Computed values

crystal  space group  theory  result  experimental value
Na2MnGe2Se6  I4/mcm  HSEsol  lattice constant a 7.899 Å; lattice constant c 18.875 Å  a = 7.772, c = 19.077 Å (153 K, diffraction)
MnAl2O4 spinel  Fd-3m  r²SCAN0  lattice constant a 8.152 Å  a = 8.258 Å (galaxite, spinel, 298 K, X-ray diffraction)
calomel (mercury monochloride)  -  DFT-LDA  lattice constant a 4.287 Å; lattice constant c 10.853 Å  a = 4.46, c = 10.91 Å (HgCl type)
thallium vanadium sulfide (Tl3VS4)  I-43m  optB86b-vdW  lattice constant a 7.523 Å  a = 7.504 Å (diffraction)
lutetium(III) nitride (LuN)  Fm-3m  rVV10  lattice constant a 4.792 Å  a = 4.76 Å
antimony selenide iodide (SbSeI)  Pnma  GGA-PBE  lattice constant a 9.155 Å; lattice constant b 4.183 Å; lattice constant c 11.275 Å  a = 8.698, b = 4.127, c = 10.412 Å (diffraction, on the paper's own axes)
CsErZnSe3  Cmcm  revTPSS  lattice constant a 4.108 Å; lattice constant b 16.129 Å; lattice constant c 10.806 Å  a = 4.117, b = 15.816, c = 10.857 Å (153 K, diffraction, on the paper's own axes)
C15 GdPt2  -  optB88-vdW  lattice constant a 7.726 Å  a = 7.577 Å (C15 Cu2Mg type)
indium trichloride (InCl3)  C2/m  optB86b-vdW  lattice constant a 6.434 Å; lattice constant b 11.132 Å; lattice constant c 6.295 Å; cell angle β 109.54 degrees  a = 6.415, b = 11.09, c = 6.292 Å (229.99 K, X-ray diffraction, on the paper's own axes)
Ni3V2O8  Cmce  MS2  lattice constant a 5.874 Å; lattice constant b 11.366 Å; lattice constant c 8.191 Å  a = 5.906, b = 11.38, c = 8.24 Å (diffraction, on the paper's own axes)
1T-platinum disulphide  P-3m1  r²SCAN  lattice constant a 3.547 Å; lattice constant c 5.610 Å  a = 3.54, c = 5.02 Å (CdI2 type (C6))
AuCu3-type LuPd3  -  GGA-PBEsol  lattice constant a 4.021 Å  a = 4.029 Å (diffraction)